Q: What does PET-MAD-S 1.6 (machine-learned potential) give for stannite Cu₂ZnSnSe₄ (-0.8% equibiaxial strain in (001))?
A: The volume is 23 Å³ per atom.
In the lab, unstrained Cu2ZnSnSe4 (I-42m) shows a volume of 22.93 Å³/atom (diffraction).